{"compound": "orthorhombic perovskite NbKO₃", "system": "[001]–[010] shear strain: +4.5%", "method": "GGA-PBE", "calculated band-gap energy [eV]": 1.88}
{"compound": "Cu₈SbAs₃", "space_group": "Amm2", "method": "GGA-PBE", "calculated band-gap energy [eV]": 0.00}
{"compound": "MoKCsF₆", "space_group": "F-43m", "system": "+2.4% axial strain in the [111] direction", "method": "DFT-LDA", "calculated band-gap energy [eV]": 0.00}
{"compound": "Ga₂Al₂P₃As", "space_group": "Pm", "system": "-1.6% axial strain in the [100] direction", "method": "HSE06@PBE", "calculated band-gap energy [eV]": 1.86}
{"compound": "TiSiC2", "space_group": "P3m1", "system": "P3m1 order with 38% unlike pairs", "method": "GGA-PBEsol", "calculated band-gap energy [eV]": 0.49}
{"compound": "dyscrasite (Ag₃Sb)", "space_group": "Pmm2", "system": "+1.6% axial strain in the [100] direction", "method": "GGA-PBEsol", "calculated band-gap energy [eV]": 0.00, "experimental value": "unstrained Ag3Sb (phase not stated): band gap 0 eV (metallic, no gap)"}
{"compound": "cubic CdTe", "method": "HSE06@PBE", "calculated band-gap energy [eV]": 1.44, "experimental value": "band gap 1.44 eV"}
{"compound": "Ga₂In₄P₃As₃", "space_group": "Cm", "system": "-0.75% axial strain in the [001] direction", "method": "GGA-PBE", "calculated band-gap energy [eV]": 0.28}
{"compound": "γ-AgI", "system": "(001) biaxial strain, ε = +3%", "method": "PBE+SOC", "calculated band-gap energy [eV]": 1.08, "experimental value": "unstrained AgI (zincblende, F-43m): band gap 2.8 eV"}
{"compound": "BiCuS₂", "space_group": "R3m", "system": "fixed CuBiSe₂ cell", "method": "GGA-PBE", "calculated band-gap energy [eV]": 0.20, "experimental value": "unstrained BiCuS2 (Pnma): band gap 1.65 eV"}
{"compound": "1T-HfS2", "space_group": "P-3m1", "system": "+3% biaxial strain in the (0001) plane, other dimensions held", "method": "PBE+D3(BJ)", "calculated band-gap energy [eV]": 1.08, "experimental value": "unstrained HfS2 (P-3m1): band gap 1.96 eV"}
{"compound": "ZnHgSeTe", "space_group": "P3m1", "method": "PBE0", "calculated band-gap energy [eV]": 0.96}
{"compound": "InGa5Te5Se", "system": "sheet", "method": "HSE06@PBE", "calculated band-gap energy [eV]": 1.86}
{"compound": "AlGa₃As₄", "space_group": "Pm", "system": "(001) biaxial strain, ε = -1%", "method": "BLYP+D3", "calculated band-gap energy [eV]": 0.72, "experimental value": "Ga0.75Al0.25As (alloy, F-43m): band gap 1.81 eV (film, 300 K, direct, reflectivity)"}
{"compound": "Al₂ScYN₄", "space_group": "P2/m", "method": "HSEsol", "calculated band-gap energy [eV]": 1.62}
{"compound": "SnTi₂Ca₃O₉", "space_group": "P4/mmm", "system": "fixed Pb₃Ti₂SnO₉ cell", "method": "optB88-vdW", "calculated band-gap energy [eV]": 1.71}
{"compound": "SnSi2O6", "space_group": "C2", "method": "GW (G0W0 from PBE)", "calculated band-gap energy [eV]": 6.18}
{"compound": "AlP", "space_group": "P6₃mc", "system": "fixed AlAs cell", "method": "HSE", "calculated band-gap energy [eV]": 2.91, "experimental value": "unstrained AlP (phase not stated): band gap 2.5 eV (indirect, at low temperature)"}
{"compound": "high-temperature clinoenstatite (MgSiO₃)", "system": "(001) in-plane biaxial strain of +1.5%, no out-of-plane cell relaxation", "method": "HSE06@PBE", "calculated band-gap energy [eV]": 6.20, "experimental value": "unstrained MgSiO3 (enstatite, Pbca): band gap 8.8 eV (300 K, normal-incidence specular reflectance)"}
{"compound": "Zn₄Mg₃O₇", "space_group": "R3m", "system": "ordered, space group R3m, 29% unlike pairs", "method": "GGA-PBEsol", "calculated band-gap energy [eV]": 1.19}
{"compound": "NiPtCoFe", "space_group": "Pmmm", "system": "-1% axial strain in the [010] direction", "method": "GGA-PBE", "calculated band-gap energy [eV]": 0.00}
{"compound": "AlCuTi₂", "space_group": "P4/mmm", "system": "[001]–[110] shear strain: +1.8%", "method": "DFT-LDA", "calculated band-gap energy [eV]": 0.00}
{"compound": "NbWMo2S8", "space_group": "Pmm2", "system": "at 3 GPa", "method": "PBE+D3(BJ)", "calculated band-gap energy [eV]": 0.00}
{"compound": "CsCl-type CsBr", "space_group": "Pm-3m", "method": "DFT-LDA", "calculated band-gap energy [eV]": 4.23, "experimental value": "band gap 7.3 eV (CsCl type, mostly low-temperature values)"}